Simulation summary

At the r²SCAN level, orthorhombic titanium iridium nickel silicide (Ti2IrNiSi2) (#31) shows a V/N of 13.8 Å³ per atom.

According to PET-OMat-S (machine-learned potential), hexagonal WSi2 (P6222) (-3.6% biaxial strain in the (0001) plane) has a V/N of 13.1 Å³ per atom. Experimentally, unstrained WSi2 (I4/mmm) has a volume of 13.48 Å³/atom (diffraction).

At the PBEsol level, K2TlInO2Se2 (Pmm2) shows a V/N of 26.3 Å³ per atom.

At the PBE level, monoclinic Ge2 Pb1 S5 Si1 (#8) shows a V/N of 23.0 Å³ per atom.

At the PBE+D3(BJ) level, tetragonal copper tin oxide (CuSnO2) (#99) shows a V/N of 15.1 Å³ per atom.

At the LDA level, cubic ordered Mg0.75Zn0.25O (#221) (at 5 GPa) shows a V/N of 8.9 Å³ per atom.

According to PET-OMat-S+D3(BJ) (machine-learned potential), InGaSeTe (P3m1) has a V/N of 29.7 Å³ per atom.

According to PBE, rhombohedral RhAl (rhodium aluminide) (#166) has a V/N of 14.3 Å³ per atom.

According to PET-MAD-S 1.6 (machine-learned potential), CsTlBrF2 (Imm2) has a V/N of 27.8 Å³ per atom.

At the PET-OMAD-S (machine-learned potential) level, orthorhombic TiSiO4 (titanium orthosilicate) (#65) shows a V/N of 9.1 Å³ per atom.

According to PET-OMat-S (machine-learned potential), PbZrO3 (Amm2) (at 3 GPa) has a V/N of 14.6 Å³ per atom. As measured, PbZrO3 (Amm2) at ambient pressure has a volume of 14.36 Å³/atom (diffraction).

At the MACE-MPA-0+D3(BJ) (machine-learned potential) level, cubic Cs2SeBr6 (cesium hexabromoselenate) (#225) shows a V/N of 35.0 Å³ per atom.

At the PBE level, cubic magnesium stannide shows a V/N of 26.5 Å³ per atom. Measurements on it find a volume of 25.73 Å³/atom (diffraction).

At the PBE level, trigonal hafnium zirconium tantalum nitride (HfZr2TaN4) (#156) shows a V/N of 11.6 Å³ per atom.

At the PBEsol level, monoclinic ordered Sn0.5Si0.5O2 (#3) shows a V/N of 17.4 Å³ per atom.

At the PBE level, tetragonal ordered Ca0.5Ba0.5ZrO3 (#123) shows a V/N of 14.6 Å³ per atom.

According to PBEsol, tetragonal TaGe2 (tantalum digermanide) (#139) (at 3 GPa) has a V/N of 15.6 Å³ per atom. In the lab, TaGe2 (P6222) at ambient pressure shows a volume of 15.79 Å³/atom (diffraction).

At the PBEsol level, rhombohedral B1 In1 Sb2 (#160) (at 4.5 GPa) shows a V/N of 23.2 Å³ per atom.

At the PBEsol level, TaGeSi (I4mm) shows a V/N of 15.1 Å³ per atom.

According to PBE, trigonal Ge3 Si8 Sn1 (#156) (+2% uniaxial strain along [0001]) has a V/N of 22.6 Å³ per atom.

At the PBE+D4 level, hexagonal silver oxide (#164) (+1% uniaxial strain along [11-20]) shows a V/N of 14.1 Å³ per atom. Experiment gives unstrained Ag2O (Pn-3m) a volume of 17.50 Å³/atom (diffraction).

At the MS2 level, PbSnTe2 (R-3m) shows a V/N of 32.2 Å³ per atom.

At the MACE-MPA-0 (machine-learned potential) level, rutile germanium dioxide (#136) (started as Pnnm) shows a V/N of 9.7 Å³ per atom. In the lab, it shows a volume of 9.26 Å³/atom (diffraction).

According to r²SCAN, monoclinic TaAs2 (tantalum diarsenide) (#12) has a V/N of 18.1 Å³ per atom.